{"formula": "sibirskite (CaHBO₃)", "experiment": "volume 10.61 Å³/atom (diffraction)", "xc": "MACE-MPA-0 (machine-learned potential)", "average volume per atom [Å³ per atom]": 11.0}
{"formula": "ZnGa2GeO6", "sg": "I4/m", "xc": "MACE-MPA-0 (machine-learned potential)", "average volume per atom [Å³ per atom]": 11.3}
{"formula": "orthorhombic ordered PdGe₀.₅Si₀.₅", "sg": "Pmc2₁", "xc": "GGA-PBE", "average volume per atom [Å³ per atom]": 15.9}
{"formula": "monoclinic GeSi₂", "sg": "C2/c", "case": "-2.4% (001) biaxial strain", "xc": "Tersoff (force field)", "average volume per atom [Å³ per atom]": 20.1}
{"formula": "rhombohedral ordered Ge₁.₅Si₁.₅N₄", "sg": "R3", "xc": "GGA-PBE", "average volume per atom [Å³ per atom]": 10.7}
{"formula": "Ti3TaAl8", "sg": "Imm2", "xc": "r²SCAN", "average volume per atom [Å³ per atom]": 15.7}
{"formula": "α-CsSnI₃", "sg": "Pm-3m", "experiment": "CsSnI3 (Pnma): volume 43.59 Å³/atom (300 K, diffraction)", "xc": "r²SCAN", "average volume per atom [Å³ per atom]": 48.7}
{"formula": "Ni2Ti2N3F3", "sg": "R3", "case": "+1% biaxial strain in the (0001) plane", "xc": "GGA-PBE", "average volume per atom [Å³ per atom]": 11.6}
{"formula": "NiLiSe2S2", "sg": "P2/m", "xc": "GGA-PBE", "average volume per atom [Å³ per atom]": 18.3}
{"formula": "rhombohedral Hf₅CN₄", "sg": "R-3m", "case": "-1.5% (0001) biaxial strain", "xc": "GGA-PBE", "average volume per atom [Å³ per atom]": 11.6}
{"formula": "hexagonal WNbS₄", "sg": "P-6m2", "xc": "PBE+D3(BJ)", "average volume per atom [Å³ per atom]": 18.0}
{"formula": "tetragonal WHg₃", "sg": "I4/mmm", "xc": "GGA-PBE", "average volume per atom [Å³ per atom]": 20.3}
{"formula": "W3NbS4Te4", "sg": "P3m1", "xc": "PBE+D3(BJ)", "average volume per atom [Å³ per atom]": 20.8}
{"formula": "trigonal ordered MoS₁.₅Te₀.₅", "sg": "P3m1", "xc": "PBE+D3(BJ)", "average volume per atom [Å³ per atom]": 18.8}
{"formula": "Pd2Si", "sg": "P-62m", "case": "at 5 GPa", "experiment": "Pd2Si (P-62m) at ambient pressure: volume 13.94 Å³/atom (diffraction)", "xc": "rev-vdW-DF2", "average volume per atom [Å³ per atom]": 14.0}
{"formula": "orthorhombic CoNiGeSi", "sg": "Pmn2₁", "xc": "LDA", "average volume per atom [Å³ per atom]": 12.0}